hexagonal F1 K1 O3 Si1 Sr1 (P-6m2, #187) / DFT-LDA / volume: 16.9 Å³ per atom
orthorhombic Al3 Mo1 Ti2 (Cmmm, #65) / PET-OMat-S (machine-learned potential) / volume: 15.8 Å³ per atom
trigonal Hf3 S5 Se3 Zr1 (P3m1, #156) / r2SCAN+D3(BJ) / volume: 23.3 Å³ per atom
orthorhombic Al2 Ir3 Rh3 (Pmmm, #47) / MACE-MPA-0 (machine-learned potential) / volume: 14.3 Å³ per atom
NbSn3S2Se6 (P2/m), -1.5% uniaxial strain along [001] / r2SCAN+rVV10 / volume: 24.8 Å³ per atom
orthorhombic Cd1 K1 S4 Sn1 Tl1 (I222, #23) / r2SCAN meta-GGA / volume: 25.9 Å³ per atom
tetragonal Co2 P2 Y1 (I4/mmm, #139) / PET-OMat-S (machine-learned potential) / volume: 13.8 Å³ per atom
CaSi2 (I41/amd) / PET-OMat-S (machine-learned potential) / volume: 21.0 Å³ per atom [measured: CaSi2 (P-3m1): volume = 22.25 Å³/atom (diffraction)]
trigonal Hf2 Pt1 Se10 Zr2 (P3m1, #156) / rev-vdW-DF2 / volume: 24.2 Å³ per atom
monoclinic Fe2 Ni2 Pt3 (Cm, #8) / EAM (force field) / volume: 12.3 Å³ per atom
LaNiCu2 (R3m) / r2SCAN meta-GGA / volume: 17.9 Å³ per atom
fcc argon / r2SCAN+D3(BJ) / volume: 37.1 Å³ per atom
trigonal F6 Li1 Rb1 Si1 (P312, #149) / r2SCAN meta-GGA / volume: 14.5 Å³ per atom
tetragonal As1 Ga4 Sb3 (I-42m, #121) / vdW-DF-C09 / volume: 27.7 Å³ per atom
AlB2-type NbB2 (P6/mmm) / SevenNet-l3i5 (machine-learned potential) / volume: 9.4 Å³ per atom
monoclinic Ag2 Hg1 S3 Si1 Te1 (Cm, #8), (010)-plane biaxial strain: -1% / DFT (PBEsol) / volume: 23.3 Å³ per atom